Simulation summary

| crystal | space group | system | experimental value | functional | remark | volume [Å³/atom] |
|---|---|---|---|---|---|---|
| CSi₂O₆ | C222, #21 | 12 GPa | - | PBE | - | 11.1 |
| AlCu | Pm3̄m, #221 | P4/mmm symmetry prior to optimization | AlCu (C2/m): volume 14.03 Å³/atom (diffraction) | PBE | - | 13.5 |
| FeCo₂Pt₄ | R3̄m, #166 | - | - | PBEsol | - | 13.5 |
| MgBe₂P₂ | P3̄m1, #164 | - | - | CHGNet 0.3.0+D3(BJ) (machine-learned potential) | - | 13.8 |
| NbTiMoN₃ | Amm2, #38 | (001)-plane biaxial strain: -0.8% | - | PBEsol | - | 9.8 |
| TeSe | C2, #5 | C2 chemical order, 33% hetero-pairs | - | PBE | - | 33.5 |
| LaYbAl₂O₆ | P3̄m1, #164 | - | - | MACE-MPA-0 (machine-learned potential) | - | 12.9 |
| LaTaO₄ | P4̄m2, #115 | - | LaTaO4 (Cmc21): volume 13.61 Å³/atom (diffraction) | PBE | - | 12.8 |
| FeCl2 | C2/m | - | FeCl2 (R-3m): volume 21.91 Å³/atom (diffraction) | LDA | not the ground state | 18.7 |
| Li₄NCl | R3̄m, #166 | (0001)-plane biaxial strain: -1% | - | PBEsol | - | 12.1 |
| Pb₄S₃Te | Cc, #9 | P1 chemical order, 42% hetero-pairs | - | LDA | - | 27.1 |
| LiPd₂Pb | Fm3̄m, #225 | - | volume 16.26 Å³/atom (diffraction) | PBEsol | - | 16.2 |
| PbSn₄S₅ | I4/mmm, #139 | - | - | PBE | - | 25.7 |
| NaInS₂ | R3̄m, #166 | - | volume 20.76 Å³/atom (diffraction) | PBEsol | - | 20.7 |
| NbP | I41md | +1.5% biaxial strain in the (100) plane | - | PBE | - | 16.3 |
| NbTaW₂ | P4/mmm, #123 | - | - | PBEsol | - | 16.5 |